Within PBE, HfMoN2 (space group P4/nmm, tetragonal) is found to have a density of electronic states g(E) within roughly 0.2 eV on either side of the Fermi level of 0.631 states/eV per atom. Within GLLB-SC, GaAlO3 (space group Cm, monoclinic) (ε_[100] = +3%, uniaxial) is found to have a me* of 0.37 m_0. Experimentally, AlAs (F-43m) has a volume of 22.67 Å³/atom (diffraction). AlAs (space group R-3m, rhombohedral) was studied in SCAN, where its volume equals 18.1 Å³/atom. Within PBEsol, CoNi3Si8 (space group Cmmm, orthorhombic) is found to have a volume of 12.8 Å³/atom.